Calculated properties

formula & symmetry & system & functional & remark & electron affinity χ [eV] & lab value \\
\hline
hexagonal lutetium sesquioxide(0001) surface & - & t_film = 5.7 Å & GGA-PBEsol & - & 3.17 & Lu2O3 (Ia-3): electron affinity 2 eV \\
Bi2ScSbSe2Te4 & #6 & atomically thin sheet, 1-layer & PBE+D3(BJ) & doubtful & 4.45 & - \\
ditantalum pentoxide (Ta2O5) & #65 & (010) slab, t_film = 19.4 Å & AM05 & - & 4.59 & Ta2O5 (phase not stated): electron affinity 3.3 eV \\
Cd2AsBr & P3m1 & (11-20) surface, 9.0 Å film & GGA-PBE & - & 4.29 & - \\
chalcopyrite copper aluminium disulphide(110) surface & #122 & t_film = 5.6 Å & GGA-PBEsol & - & 4.70 & - \\
ordered Cd0.5Hg0.5Se(11-20) surface & #156 & t_film = 4.3 Å & LDA & - & 3.95 & - \\
vacancy-ordered double perovskite cesium hexachlorotellurate(IV) & - & (111) slab, t_film = 12.1 Å & GGA-PBE & - & 3.59 & - \\
1T-stannic selenide & - & atomically thin sheet, 1-layer & r²SCAN & - & 5.26 & SnSe2 (P-3m1): electron affinity 5.18 eV (n-type) \\
Ge4Si & C2/m & (100) surface, 17.2 Å film, hydrogen-capped & HSE06@PBE & - & 3.48 & - \\
Pt4SSe7 & Pm & sheet, 1 layer & r2SCAN+D3(BJ) & doubtful & 4.46 & - \\
zinc monoselenide (ZnSe) & - & (110) slab, t_film = 8.0 Å & HSE06@PBE & - & 3.46 & electron affinity 4.12 eV ((110) face, photoemission ionisation energy minus band gap) \\
ordered Sc0.5In0.5N(10-10) surface & #166 & t_film = 3.8 Å & GGA-PBEsol & - & 4.01 & - \\
rock-salt ScN & Fm-3m & (001) surface, 6.8 Å film & GGA-PBE & - & 3.31 & - \\
α-potassium acid fluoride(100) surface & #140 & t_film = 13.7 Å & r²SCAN & - & 0.84 & - \\
Ga3P2As(110) surface & #36 & t_film = 7.6 Å & GGA-PBEsol & - & 3.80 & - \\
gallium sesquioxide (Ga2O3) & - & slab model of the (100) surface, around 12 Å in thickness & RPBE & - & 4.49 & - \\